DFT results

## Ba$_2$Pt$_3$AgBi$_4$ in P-4m2
r²SCAN+rVV10 results
wavelength (dip in reflectance): 600 nm
reflectance (dip in reflectance): 40 %

## SrPd2Ge in Pmmn
DFT-r2SCAN results
resistivity times mean free path along worst axis: 120 ×10⁻¹⁶ Ω m²

## C4H8Cl2O2Sn in P21/c, 119Sn Mössbauer spectrum
r²SCAN+rVV10 results
isomer shift against CaSnO3 or SnO2 (Sn): 1.46 mm/s
quadrupole splitting (Sn): 4.17 mm/s
field gradient Vzz (Sn): -48.9 ×10²¹ V/m²
field gradient's asymmetry (Sn): 0.43

## Nb$_2$Ni$_9$Al in P4/mmm
DFT-r2SCAN results
elastic constant (C11): 304 GPa
elastic constant (C12): 178 GPa
elastic constant (C13): 177 GPa
elastic constant (C33): 297 GPa
elastic constant (C44): 116 GPa
elastic constant (C66): 120 GPa

## BaSm$_2$Ti$_3$O$_{10}$ in Cmcm
DFT-r2SCAN results
bulk modulus: 148 GPa

## HfTiSb in Pnma
DFT-r2SCAN results
nearest neighbours (Ti–Sb): 2.75 Å
nearest neighbours (Hf–Sb): 2.91 Å

## K$_4$Ag$_3$Br$_{10}$ in I4/mmm
r²SCAN+rVV10 results
states at the Fermi level per eV per atom of its element (Ag 4d): 0.43
states at the Fermi level per eV per atom of its element (Br 4p): 0.34

## GdSF in P4/nmm
DFT-r2SCAN results
electrons per atom (filled shells, F 2p): 5.6
band centre from the valence band top (filled shells, F 2p): -5.66 eV

## Zn$_2$CrTa$_2$O$_8$ in C2/c
r²SCAN+U results
gap slope with pressure: -42.8 meV/GPa
computed gap slope with log volume: 5.84 eV
computed least direct gap slope with log volume: 5.83 eV
log moment slope with log volume: 0.21
hydrostatic bulk modulus: 136 GPa

## K$_2$NpHfO$_6$ in Fm-3m
r²SCAN shifted to the HSE06 gap results
refractive index at long wavelengths: 2.07
electronic permittivity: 4.27
refractive index at 589 nm: 2.13
Abbe number: 21
onset of direct absorption at 1 per μm: 4.25 eV
computed onset above band gap: 0.54 eV

## RhIr$_3$Al$_4$ in I4/mmm
DFT-r2SCAN results
reflectance (450 nm): 39 %
reflectance (550 nm): 44 %
reflectance (633 nm): 48 %
reflectance (650 nm): 49 %

## Sr2Ag2SeSF2 in P4mm
DFT-r2SCAN results
hole mass (in the ab plane): 0.71 m_e

## KAuPuS3 in Cmcm
r²SCAN+rVV10 results
electron mass (along a): 2.6 m_e
electron mass (along c): 6.7 m_e

## LiAg2IBr6 in P1
r²SCAN+rVV10 results
electron density of states mass: 5.8 m_e
effective density of conduction states at 300 K: 3.5e+20 per cm³
distance to the next conduction band: 0.38 eV
hole mass: 1.3 m_e
hole density of states mass: 2.8 m_e
effective density of valence states at 300 K: 1.1e+20 per cm³

## NaCaBe2(BO3)2F in Cc
DFT-r2SCAN results
mean Bader charge (Na): 0.90 e
mean Bader charge (Ca): 1.64 e
mean Bader charge (Be): 1.77 e
mean Bader charge (B): 2.42 e
mean Bader charge (O): -1.66 e
mean Bader charge (F): -0.93 e

## CrFeP in P-62m
DFT-r2SCAN results
volume: 11.5 Å³/atom
observed: CrFeP (Pnma): volume 11.55 Å³/atom (diffraction)

## Sr2HfO4 in Pbam
DFT-r2SCAN results
bulk over shear modulus: 1.94
longitudinal sound speed: 5.55 km/s
transverse sound speed: 3.07 km/s
mean sound speed: 3.42 km/s
Debye temperature: 415 K
minimum lattice thermal conductivity: 1.1 W/(m K)

## Y$_3$MgRh$_8$ in R3m
DFT-r2SCAN results
states at the Fermi level per eV per atom of its element (Y 4d): 0.33
states at the Fermi level per eV per atom of its element (Rh 4d): 0.64

## NiFeSe$_4$ in P2$_1$/c
DFT-r2SCAN results
volume: 17.1 Å³/atom

## Hf2ZrSi2 in P4/mbm
DFT-r2SCAN results
resistivity times mean free path along worst axis: 15.6 ×10⁻¹⁶ Ω m²

## Ti4CuC2 in Cmcm
DFT-r2SCAN results
volume: 12.6 Å³/atom

## RbSnO(AsO4) in Pna21
r²SCAN shifted to the HSE06 gap results
refractive index at long wavelengths: 1.70
electronic permittivity: 2.90
refractive index at 589 nm: 1.72
birefringence at long wavelengths: 0.002
birefringence at 589 nm: 0.001
Abbe number: 45

## URh5Zn2 in I4/mmm
DFT-r2SCAN results
states at the Fermi level: 0.48 per eV per atom

## SmMn(SeO$_3$)$_2$Cl in P-1
r²SCAN+U shifted to the HSE06 gap results
remark: 4f levels left out
onset of direct absorption at 1 per μm: 5.09 eV
computed onset above band gap: 0.31 eV
onset of direct absorption at 10 per μm: 5.88 eV
direct absorption at 589 nm: 0.00 per μm
efficiency of an ideal solar cell 0.5 μm thick by direct absorption: 0.0 %